Calculated properties

Q: What does PBE+D4 give for rhombohedral InGaS$_{3}$ (space group R32, #155) (remark: doubtful: the gap is so narrow that the bands may be crossed or inverted)?
A: The calculated energy band gap is 0.11 eV.
In the lab, InGaS3 (P61) shows a band gap of 2.73 eV (imaging spectroscopic ellipsometry).

Task: estimate the PW91 result for trigonal MgZn$_{2}$S$_{2}$Se(11$\bar{2}$0) surface (space group P3m1, #156) (4.0 Å thin film) (remark: doubtful: it includes the strain energy of another functional's geometry).
Answer: surface energy σ 0.39 J m⁻²

Q: What does PBE+D3(BJ) give for a sheet of Bi2Sb2SeSTe4 (space group Cm) (2 layers)?
A: The cleavage energy is 0.48 J m⁻².

Q: What does DFT-r2SCAN give for the (11-20) surface of CdHgSTe (space group P3m1) (8.7 Å film)?
A: The electron affinity χ is 3.97 eV.

Q: What does DFT (LDA) give for a neutral Cr-on-Ti antisite ($\mathrm{Cr_{Ti}}$) (site 1 of 2) in monoclinic Ti$_{4}$VCrC$_{4}$ (space group C2/m, #12) (periodic cell with 30 atoms)?
A: The DOS within ~0.4 eV of E$_{F}$ is 0.567 states/eV per atom.

Task: estimate the DFT-r2SCAN result for the (100) surface of FeCoNi (space group I4mm) (6.1 Å film).
Answer: electron work function 4.29 eV

Q: What does DFT-r2SCAN give for a neutral missing Sb atom (VSb) (site 4 of 4) in a sheet of Sb$_{4}$AsTe$_{4}$Br (periodic cell with 20 atoms) (remark: doubtful)?
A: The electron work function is 4.97 eV.

Q: What does DFT-PBEsol give for a neutral missing Zr atom (VZr) in WC-type zirconium monotelluride (Te-rich limit, 36-atom supercell)?
A: The ΔE$_{f}$ is 0.32 eV.

Task: estimate the DFT-r2SCAN result for a neutral missing Mg atom (VMg) (site 2 of 2) in rhombohedral Mg$_{2}$TiGeO$_{6}$ (space group R3, #146) (periodic cell with 40 atoms).
Answer: net μ$_{spin}$ per cell 2 μ_B and largest local spin magnetic moment μ$_{spin}$ 0.352 μ_B

Q: What does DFT-r2SCAN give for HfTi2Ta3N6 (space group Pmm2)?
A: The V/N is 10.4 Å³/atom.

Q: What does HSE06@PBE give for trigonal InAl$_{2}$As$_{3}$(11$\bar{2}$0) surface (space group P3m1, #156) (6.2 Å thin film)?
A: The calculated energy band gap is 0.95 eV.

Task: estimate the DFT-PBE result for a Zr-for-Ti substitution (ZrTi) (site 2 of 2) in orthorhombic Ti$_{4}$Si$_{3}$Ge (space group Fmmm, #69) (1/16 substitution) (remark: doubtful: it includes the strain energy of another functional's geometry).
Answer: substitutional energy 0.09 eV

Task: estimate the DFT-HSE06 result for a 2D sheet of trigonal In$_{2}$SeS (space group P$\bar{3}$m1, #164) (2-layer).
Answer: calculated direct band gap 2.056 eV

Q: What does DFT-PBEsol give for a neutral H interstitial defect ($\mathrm{H_{i}}$) in hexagonal hafnium diboride (Hf-rich chemical potentials, 24 atoms per supercell, biaxial ε$_{∥}$ = +1.6% in (0001))?
A: The ΔE$_{f}$ is 1.49 eV.

Task: estimate the MACE-MPA-0 (machine-learned potential) result for a (10$\bar{1}$0)-oriented surface of hexagonal MnSb (manganese monoantimonide) (space group P6$_{3}$/mmc, #194) (6.9 Å thin film).
Answer: surface energy σ 0.68 J m⁻²

Task: estimate the DFT-PBE result for β-cupric pyrophosphate(110) surface (10.4 Å thin film).
Answer: magnetic moment per atom 0.18 μ_B/atom

Task: estimate the DFT-PBE result for the (010) surface of Ta2O5 (space group Cmmm) (19.7 Å film).
Answer: electron affinity χ 4.66 eV
In experiments on Ta2O5 (phase not stated), the electron affinity is 3.3 eV.

Q: What does DFT-PBEsol give for a Ni-for-Ru substitution (NiRu) in CsCl-type ruthenium monoaluminide (1/16 substitution)?
A: The substitutional energy is -0.34 eV.

Q: What does DFT-PBEsol give for hexagonal RhCo (space group P6$_{3}$/mmc, #194) (remark: without LO-TO splitting)?
A: The ω$_{max}$(Γ) is 273 cm⁻¹.

Q: What does DFT (LDA) give for a Ga-for-Mg substitution (GaMg) (site 1 of 2) in tetragonal Mg$_{2}$SnSiN$_{4}$ (space group I$\bar{4}$, #82) (1/8 substitution)?
A: The calculated maximum gap around the Fermi energy is 1.995 eV and the calculated energy of the lowest unoccupied state relative to the highest occupied state is 0.000 eV.

Q: What does PET-MAD-S 1.6 (machine-learned potential) give for cubic In$_{4}$As$_{3}$P (space group P$\bar{4}$3m, #215)?
A: The ΔH$_{f}$ is -0.38 eV atom⁻¹.

Q: What does PET-OMat-S (machine-learned potential) give for cubic Al$_{4}$As$_{3}$P (space group P$\bar{4}$3m, #215)?
A: The polycrystalline longitudinal sound velocity is 6.159 km s⁻¹, the polycrystalline shear wave velocity is 3.523 km s⁻¹ and the θ$_{D}$ from the mean sound velocity is 410.7 K.

Q: What does DFT-PBE give for Na2CO3 (space group C2/m)?
A: The a-axis length is 8.958 angstrom, the b-axis length is 5.332 angstrom and the cell parameter along the c axis is 6.161 angstrom.
Experimentally, it has a = 8.92, b = 5.245, c = 6.05 Å (single crystal, 295 K, single-crystal X-ray diffraction, on the paper's own axes).

Task: estimate the revPBE result for a Br-for-Te substitution (BrTe) in cubic InBTeF$_{4}$ (space group F$\bar{4}$3m, #216) (1/4 substitution) (remark: doubtful: the average over energy may be far from the value at the Fermi level itself, and can even change the other way).
Answer: DOS within ~0.4 eV of E$_{F}$ 0.135 states/eV per atom

Q: What does PET-OMat-S (machine-learned potential) give for cubic CoGe (cobalt monogermanide) (space group Pm$\bar{3}$m, #221)?
A: The V/N is 12.5 Å³/atom.

Q: What does PBE+D3 give for Cu (space group Fm-3m)?
A: The DOS within ~0.2 eV of E$_{F}$ is 0.299 states/eV per atom and the mean Fermi velocity ⟨v$_{F}$⟩ is 11.11 10⁵ m/s.

Task: estimate the DFT-PBE result for orthorhombic W$_{2}$MoSi$_{6}$ (space group C222, #21) (remark: doubtful).
Answer: G$_{H}$ 148.7 GPa, aggregate Young's modulus Y (VRH) 362.9 GPa, Voigt-Reuss-Hill Poisson ratio ν$_{VRH}$ 0.220, polycrystalline longitudinal sound velocity 6.957 km s⁻¹, polycrystalline shear wave velocity 4.168 km s⁻¹ and θ$_{D}$ from the mean sound velocity 574.9 K

Q: What does HSE06@PBE give for the (010) surface of InAl3N4 (space group Cm) (6.4 Å film)?
A: The electron affinity χ is 3.49 eV.

Q: What does DFT-PBEsol give for a (100)-oriented surface of orthorhombic ZrTiO$_{4}$ (zirconium titanate) (space group Pmma, #51) (3.9 Å thin film)?
A: The ionization potential (IP) is 7.13 eV.

Q: What does PET-OMat-S (machine-learned potential) give for trigonal ZnNiTe$_{2}$ (space group P$\bar{3}$m1, #164)?
A: The ΔH$_{f}$ is -0.10 eV atom⁻¹.

Q: What does PET-OMat-S (machine-learned potential) give for rhombohedral Mg$_{6}$Sb$_{3}$As (space group R$\bar{3}$m, #166)?
A: The V/N is 28.2 Å³/atom.

Task: estimate the DFT-PBE result for a 2D sheet of monoclinic InGaSe$_{2}$ (space group C2/m, #12) (4-layer).
Answer: ionization potential (IP) 5.29 eV